Computed values

crystal, symmetry, system, observed, theory, result
AlGa2InO6, Cm, -, -, DFT (PBE), cell parameter a 12.52 Å; length of lattice vector b 3.130 Å; c-axis lattice parameter 6.067 Å; density 5.421 g/cc; average nearest-neighbor distance 1.898 Å; conventional-cell β 103.7 °
N6Nb5Ta, Pmm2, -, -, DFT (PBEsol), cell parameter a 2.932 Å; length of lattice vector b 8.568 Å; c-axis lattice parameter 5.067 Å; density 9.517 g/cc; average nearest-neighbor distance 2.210 Å; shortest bond length from Ta to its first coordination sphere 2.204 Å
molybdenum ditelluride, -, 2D slab, -, DFT (PBEsol), cell parameter a 3.502 Å; average nearest-neighbor distance 2.713 Å; out-of-plane distance between the outermost atoms 3.617 Å
LuNiSn, Pnma, -, "c = 7.601 Å (polycrystal, Debye-Scherrer X-ray diffraction, on the paper's own axes)", DFT (PBE), cell parameter a 6.964 Å; length of lattice vector b 4.403 Å; c-axis lattice parameter 7.627 Å
mercury(I) tellurite, Pma2, at 0.5 GPa, "Hg2TeO3 (Pma2): a = 10.576, b = 5.958, c = 3.749 Å (diffraction, on the paper's own axes); Hg2TeO3 (magnolite, Pma2) at ambient pressure: density = 8.108 g/cm³ (calculated from X-ray cell)", r2SCAN+D3(BJ), cell parameter a 11.23 Å; length of lattice vector b 5.841 Å; c-axis lattice parameter 3.504 Å; density 8.329 g/cc; average nearest-neighbor distance 1.993 Å; shortest bond length from O to its first coordination sphere 1.865 Å
GeO4Sn, Cmmm, +1.6% uniaxial strain along [100], -, DFT (PBE), cell parameter a 6.631 Å; length of lattice vector b 6.660 Å; c-axis lattice parameter 3.065 Å; density 6.265 g/cc; average nearest-neighbor distance 1.966 Å; shortest bond length from Sn to its first coordination sphere 2.058 Å
AsGaInN, P3m1, -0.5% biaxial strain in the (11-20) plane, -, DFT (r2SCAN), cell parameter a 3.756 Å; c-axis lattice parameter 6.149 Å; density 6.018 g/cc; average nearest-neighbor distance 2.132 Å; shortest bond length from As to its first coordination sphere 2.377 Å; largest As–ligand distance in the first coordination shell 2.632 Å
C3Ge2, R3m, at 8 GPa, -, rVV10, cell parameter a 2.869 Å; c-axis lattice parameter 45.63 Å; density 5.551 g/cc; average nearest-neighbor distance 1.786 Å; shortest bond length from Ge to its first coordination sphere 1.854 Å; largest Ge–ligand distance in the first coordination shell 2.512 Å
GeSb2Se4, I-4m2, -, -, rev-vdW-DF2, cell parameter a 5.714 Å; c-axis lattice parameter 11.26 Å; density 5.709 g/cc; average nearest-neighbor distance 2.824 Å; minimum pair distance r_min around Ge sites 2.781 Å
Al2GaP3, P3m1, -, -, DFT (PBEsol), cell parameter a 3.862 Å; c-axis lattice parameter 9.456 Å; density 2.945 g/cc; average nearest-neighbor distance 2.363 Å
4H-lead iodide, -, -, "a = 4.557, c = 13.958 Å (Cd(OH)Cl type (C27)); PbI2 (hexagonal, layered, P-3m1): density = 6.2 g/cm³", rVV10, cell parameter a 4.606 Å; c-axis lattice parameter 13.98 Å; density 5.960 g/cc; average nearest-neighbor distance 3.279 Å
nickel tantalate, P-1, -, -, DFT (PBEsol), cell parameter a 4.979 Å; length of lattice vector b 7.382 Å; c-axis lattice parameter 9.168 Å; density 7.841 g/cc; average nearest-neighbor distance 1.848 Å; shortest bond length from Ta to its first coordination sphere 1.772 Å
Fe6GaLu3Ni2, P63/mmc, -, -, DFT (PBE), cell parameter a 4.986 Å; c-axis lattice parameter 16.43 Å
Ag2InScO4, P-3m1, +2% biaxial strain in the (0001) plane, -, DFT (PBEsol), cell parameter a 3.295 Å; c-axis lattice parameter 12.30 Å; density 6.311 g/cc; average nearest-neighbor distance 2.080 Å; shortest bond length from Ag to its first coordination sphere 2.049 Å; largest Ag–ligand distance in the first coordination shell 2.066 Å
NbWO4, Cmmm, at 6 GPa, -, DFT (PBE), cell parameter a 6.976 Å; length of lattice vector b 7.038 Å; c-axis lattice parameter 2.768 Å; density 8.326 g/cc; average nearest-neighbor distance 1.989 Å; shortest bond length from W to its first coordination sphere 1.954 Å
TaMoS3Se, P3m1, -2% biaxial strain in the (0001) plane, -, PBE+D3(BJ), cell parameter a 3.191 Å; c-axis lattice parameter 12.26 Å; density 6.939 g/cc; average nearest-neighbor distance 2.442 Å; shortest bond length from Mo to its first coordination sphere 2.407 Å; largest Mo–ligand distance in the first coordination shell 2.408 Å
FeB-type TiSi, Pnma, -, "a = 6.55, b = 3.64, c = 4.99 Å (published cell of synthetic TiSi, on the paper's own axes), density = 4.34 g/cm³ (FeB type)", DFT (PBE), cell parameter a 6.534 Å; length of lattice vector b 3.647 Å; c-axis lattice parameter 5.006 Å; density 4.230 g/cc; average nearest-neighbor distance 2.486 Å; shortest bond length from Si to its first coordination sphere 2.406 Å
MnMoN2, P-6m2, +1% biaxial strain in the (11-20) plane, -, DFT (PBEsol), cell parameter a 2.834 Å; c-axis lattice parameter 10.61 Å; density 8.117 g/cc; average nearest-neighbor distance 2.079 Å; shortest bond length from N to its first coordination sphere 2.052 Å; largest N–ligand distance in the first coordination shell 2.147 Å
CdMg2Se8Zn5, R3m, -, -, DFT (PBE), cell parameter a 4.137 Å; c-axis lattice parameter 81.49 Å; density 4.619 g/cc; average nearest-neighbor distance 2.511 Å; shortest bond length from Cd to its first coordination sphere 2.625 Å; largest Cd–ligand distance in the first coordination shell 2.666 Å
TaNbO5, P2/m, +0.75% biaxial strain in the (001) plane, -, DFT (PBE), cell parameter a 5.799 Å; length of lattice vector b 3.628 Å; c-axis lattice parameter 12.01 Å; density 4.653 g/cc; average nearest-neighbor distance 1.866 Å; shortest bond length from O to its first coordination sphere 1.808 Å
TaW3S4Se4, P3m1, -, -, PBE+D3(BJ), cell parameter a 3.254 Å; c-axis lattice parameter 24.73 Å; density 8.614 g/cc; average nearest-neighbor distance 2.475 Å; shortest bond length from Ta to its first coordination sphere 2.455 Å; largest Ta–ligand distance in the first coordination shell 2.457 Å
O4TiV, Cmmm, -, -, DFT (PBEsol), cell parameter a 6.441 Å; length of lattice vector b 6.502 Å; c-axis lattice parameter 2.877 Å; density 4.488 g/cc; average nearest-neighbor distance 1.920 Å; shortest bond length from V to its first coordination sphere 1.911 Å
AgInSeTe, I212121, -2.4% biaxial strain in the (001) plane, -, DFT (PBE), cell parameter a 6.198 Å; length of lattice vector b 6.274 Å; c-axis lattice parameter 12.93 Å; density 5.672 g/cc; average nearest-neighbor distance 2.697 Å; shortest bond length from Te to its first coordination sphere 2.785 Å
GeO6Si2, C2, +1.5% biaxial strain in the (001) plane, -, DFT (PBE), cell parameter a 8.939 Å; length of lattice vector b 5.080 Å; c-axis lattice parameter 5.543 Å; density 2.966 g/cc; average nearest-neighbor distance 1.645 Å; shortest bond length from Si to its first coordination sphere 1.628 Å